rhombohedral Ag5As [R32, rhombohedral], +1.6% biaxial strain parallel to (0001), zero out-of-plane strain by PBE+D3 (remark: doubtful: it includes the strain energy of another functional's geometry) => strain energy 0.702 meV atom⁻¹
BaSrHf2O6 [Amm2] by MACE-MPA-0 (machine-learned potential) => V/N 14.5 Å3/atom
monoclinic InGa3Al2N6 [Cm, monoclinic] by DFT (PBE) => longitudinal acoustic velocity (polycrystalline average) 7.460 km s⁻¹, S-wave velocity of the polycrystalline material 4.238 km s⁻¹, Debye temperature from elastic constants 612.1 K
chalcopyrite cadmium silicon diarsenide by PET-OMat-S+D3(BJ) (machine-learned potential) => V/N 23.8 Å3/atom
BiOI, sheet by DFT (PBE) => electron affinity 4.82 eV
tetragonal CaZnO2 [P-4m2, tetragonal], (001) plane strained biaxially by +1.5% by MACE-MPA-0+D3(BJ) (machine-learned potential) => V/N 12.9 Å3/atom
hexagonal MoPb2 [P6_222, hexagonal] by PET-OMAD-S (machine-learned potential) (remark: without LO-TO splitting) => ω_max(Γ) 158 cm^-1
tetragonal yttrium oxide chloride by DFT (PBE) => reciprocal of the direction-averaged inverse hole effective mass 0.978 m₀
Pd2As [Cmc21] by DFT (PBE) => V/N 15.9 Å3/atom; vs experiment: volume = 14.98 Å³/atom (diffraction)
wurtzite ZnSe [P63mc] by DFT (r2SCAN) => theoretical energy gap 1.98 eV; vs experiment: band gap = 2.8 eV (wurtzite)
21R-carborundum by DFT (PBE) => theoretical smallest valence-to-conduction band gap at the same k-point 2.943 eV; vs experiment: SiC (cubic, F-43m): smallest direct gap = 6.0 eV (300 K)
KF [Fm-3m], +2.4% biaxial strain in the (111) plane by PBEsol+D3(BJ) => V/N 18.2 Å3/atom; vs experiment: unstrained KF (Fm-3m): volume = 19.11 Å³/atom (diffraction)
orthorhombic ditantalum pentoxide (Ta2O5) [Cmmm, orthorhombic], -2.4% uniaxial strain parallel to [001] by GW (G0W0 from PBE) => theoretical energy gap 3.48 eV; vs experiment: unstrained Ta2O5 (phase not stated): band gap = 4.1 eV (approximate value)
alpha-quartz germanium(IV) oxide [P3_221, trigonal], +3% biaxial strain parallel to (0001), zero out-of-plane strain by HSE06@PBE => theoretical energy gap 5.18 eV; vs experiment: unstrained GeO2 (hexagonal, quartz type, P3121): band gap = 6.6 eV
GeSi2N4 [Pm], -1.5% biaxial strain in the (100) plane by DFT (PBE) (remark: doubtful) => reciprocal of the direction-averaged inverse hole effective mass 8.326 m₀
SbAlP2 [Cm] by DFT (PBEsol) => density ρ 3.642 g/cm^3, mean distance to the closest neighbouring atom 2.420 Å, unit cell dimension a 14.55 Å, b-axis length 3.855 Å, c 8.301 Å, interaxial angle β in the conventional cell 124.4 deg